Calculated properties

## Br$_{2}$ClHRb$_{4}$ (space group No. 10)
hybrid DFT (HSE06) results
remark: doubtful
electron band mass: 1.30 m_0

## Au$_{4}$Ca$_{5}$Ga (space group No. 123)
SevenNet-0 (machine-learned potential) results
minimum optical phonon frequency ω$_{min}$ at the Γ point (imaginary modes negative): 26.63 cm^-1

## Pt3AgCu4 (space group Pmm2)
hybrid DFT (HSE06) results
volume per atom: 14.0 Å3/atom

## BaSn$_{4}$Sr (space group No. 10)
DFT (r2SCAN) results
D(E) averaged from about 0.2 eV below to about 0.2 eV above E$_{F}$: 0.055 states/eV per atom

## Pd$_{3}$Se$_{7}$TaTe (space group No. 6)
rVV10 results
volume per atom: 22.9 Å3/atom

## Ba$_{2}$SnTe$_{3}$ (space group No. 164)
r2SCAN0 results
calculated min. direct gap: 2.788 eV

## AlGa$_{3}$S$_{4}$Sn$_{4}$ (space group No. 6)
hybrid DFT (HSE06) results
calculated E$_{gap}$: 0.00 eV

## C$_{3}$S$_{8}$ (space group No. 2)
HSE06+D3(BJ) results
volume per atom: 19.9 Å3/atom
lab value: volume 20.98 Å³/atom (diffraction)

## P4S9 (space group P21/c)
r2SCAN+D4 results
electron band mass: 1.59 m_0

## Au$_{4}$CoCu$_{5}$ (space group No. 156)
LAK results
remark: doubtful: it includes the strain energy of another functional's geometry
heat of formation: 0.15 eV per atom

## BiFe$_{2}$LaO$_{6}$ (space group No. 148)
PET-OMat-S (machine-learned potential) results
remark: not the ground state; without LO-TO splitting
highest phonon wavenumber at q = 0 (without LO–TO splitting): 573 cm^-1

## Ba2Rh2Zn (space group R-3m)
DFT-PBEsol results
heat of formation: -0.24 eV per atom

## CNNbTa (space group No. 166), under uniaxial strain of +1.2% in the [0001] direction
DFT-PBEsol results
volume per atom: 10.9 Å3/atom

## Co$_{7}$Mo$_{3}$NbW$_{2}$ (space group No. 160), -3.6% biaxial strain parallel to (0001), zero out-of-plane strain
DFT (r2SCAN) results
magnetic moment per atom: 0.28 μ_B/atom

## CoFeZn$_{2}$Zr$_{8}$ (space group No. 139)
mBEEF results
D(E) averaged from about 0.4 eV below to about 0.4 eV above E$_{F}$: 0.718 states/eV per atom
spin polarization ratio near the Fermi energy: -10.31 %
largest single-site spin moment (m$_{max}$): 1.436 Bohr magnetons

## Cu2AuGaSe4 (space group I-42m), -2% biaxial strain in the (100) plane
DFT-PBEsol results
volume per atom: 21.8 Å3/atom

## ε-iron monosilicide (space group No. 198)
DFT (LDA) results
remark: doubtful: the gap is so narrow that the bands may be crossed or inverted
calculated E$_{gap}$: 0.14 eV
lab value: band gap 0.05 eV (B20 (ε))

## Sb$_{2}$SeTe$_{2}$ (space group No. 71)
PBEsol+D3(BJ) results
calculated E$_{gap}$: 0.00 eV
lab value: Sb2SeTe2 (alloy, R-3m): band gap 0.38 eV (4.2 K, infrared transmission)

## Nb3TaVN5 (space group Cm)
DFT-PBEsol results
volume per atom: 10.2 Å3/atom

## W2Si (space group P-31m), +2% biaxial strain in the (0001) plane
DFT (r2SCAN) results
D(E) averaged from about 0.2 eV below to about 0.2 eV above E$_{F}$: 0.407 states/eV per atom
energy relative to the unstrained structure: 8.599 meV/atom
average of the two in-plane principal stresses (tension taken as positive): 3.800 GPa

## Cr$_{2}$N$_{4}$TiV (space group No. 25)
DFT-PBEsol results
remark: doubtful
magnetic moment per atom: 0.41 μ_B/atom

## Zr4MoCN4 (space group Imm2)
DFT-PBEsol results
volume per atom: 11.6 Å3/atom

## CoFePt$_{2}$ (space group No. 44)
DFT (LDA) results
local orbital moment on the most magnetic species: 0.040 Bohr magnetons

## Cs5CuO2Te (space group P4/mmm)
hybrid DFT (HSE06) results
calculated E$_{gap}$: 1.93 eV